Q: What does RPBE//rev-vdW-DF2 give for the (111) surface plane of zirconium disilicide (Cmcm) (outer planes as cut: Si2/Si/Zr/Zr at depths of 0.0/0.8/0.9/1.7 Å, axes: 3.7 × 14.8 × 3.7 Å) (remark: not checked against measurements)?
A: The work function is 4.36 eV.
Experiment gives ZrSi2 (Cmcm) a work function of 3.9 eV (approximate mid-value of reported values).

Q: What does RPBE on rescaled PBEsol geometries give for the (310) surface of W (Im-3m) (unreconstructed, vicinal to (110)) (remark: not checked against measurements)?
A: The work function is 3.94 eV.
As measured, the (310) surface of W (Im-3m) has a work function of 4.6 eV ((310) face, bias-dependent single-photon photoemission onset).

Task: estimate the DFT-PBEsol result for Ru(0001) with 25% of its top-layer atoms replaced by Pt (remark: the added element's arrangement is assumed).
Answer: work function 5.27 eV

Q: What does r2SCAN+rVV10 give for Cu(111) with Mn in a quarter of its top layer (remark: the added element's arrangement is assumed)?
A: The work function is 4.67 eV.